compound, symmetry, system, expt., method, remark, result
Hf3ZrN4, P-6m2, -, -, r²SCAN, without LO-TO splitting, top optical phonon 644 cm-1
wurtzite BP, P63mc, -, "BP (F-43m): hole mobility = 500 cm²/(V s) (300 K, drift mobility, purest material); BP (sphalerite, F-43m): hole mobility = 70 cm²/(V s) (300 K, low-temperature form)", PBEsol on HSE06 bands+SOC, doubtful, "hole mobility at 300 K (in the basal plane) 2085 cm²/(V s); hole mobility at 300 K (in the strained plane, on average) 1862 cm²/(V s); hole mobility at 300 K (normal to the strained plane) 2085 cm²/(V s)"
NbP (niobium phosphide), P-6m2, -, -, LDA, -, elastic constant C13 164.0 GPa; elastic constant C33 424.8 GPa; elastic constant C44 203.9 GPa; Poisson's ratio (Hill average) 0.253; longitudinal speed of sound in a polycrystal 7.427 km/s; transverse speed of sound in a polycrystal 4.274 km/s
antifluorite K2Se, Fm-3m, -, -, PET-OMAD-S (machine-learned potential), -, Poisson's ratio (Hill average) 0.292; longitudinal speed of sound in a polycrystal 3.337 km/s; transverse speed of sound in a polycrystal 1.807 km/s; elastic Debye temperature 180.6 K
GeSiC2, R3m, (0001) in-plane biaxial strain of +0.8%, -, PBE, -, "hole mass (harmonic mean over directions) 0.374 m_e; energy relative to the unstrained cell 2.116 meV/atom; mean in-plane stress, positive in tension 3.597 GPa"
B2 AuZn, Pm-3m, -, -, r²SCAN, -, "density of states within about 0.2 eV of the Fermi level 0.228 states/eV per atom; mean Fermi velocity 15.26 10⁵ m/s; Drude plasma energy (mean over directions) 9.642 eV; resistivity times mean free path, ρλ (mean over directions) 8.305 10⁻¹⁶ Ω m²"
scandium titanium nitride (ScTiN2), P4/mmm, -, -, PBEsol, -, bulk modulus 253 GPa
rocksalt calcium selenide, -, (001) in-plane biaxial strain of +2%, unstrained CaSe (Fm-3m): band gap = 3.85 eV, GW (G0W0 from PBEsol), -, computed band gap 3.6 eV
CsCl-type InRh, -, -, -, rev-vdW-DF2, -, energy of formation -0.4 eV/atom
zincblende indium(III) phosphide, -, pressurized to 4 GPa, "InP (cubic, F-43m) at ambient pressure: bulk modulus = 71 GPa", LDA, -, bulk modulus 89 GPa
AlGa2P2As, I-4m2, -, -, PBEsol, -, mean electron mass 0.14 m_e
SrPb3Se4, Pm-3m, -, -, PBE, doubtful, energy of mixing from SrSe and PbSe in the Fm-3m structure -1.844 meV/atom
B2 RuZr, -, -, -, LDA, -, density of states within about 0.4 eV of the Fermi level 0.380 states/eV per atom
Cu3AgBr4, Pm-3m, -, -, BLYP, doubtful: it includes the strain energy of another functional's geometry, energy of mixing from AgBr and CuBr in the Fm-3m structure 24.83 meV/atom
rutile SnO2, P42/mnm, -, electron mass = 0.3 m_e (density-of-states), PBEsol, -, mean electron mass 0.18 m_e
TiTaNb2, P4mm, on the lattice of TiTaW2, -, r²SCAN, -, density of states within about 0.2 eV of the Fermi level 1.399 states/eV per atom; mean Fermi velocity 4.335 10⁵ m/s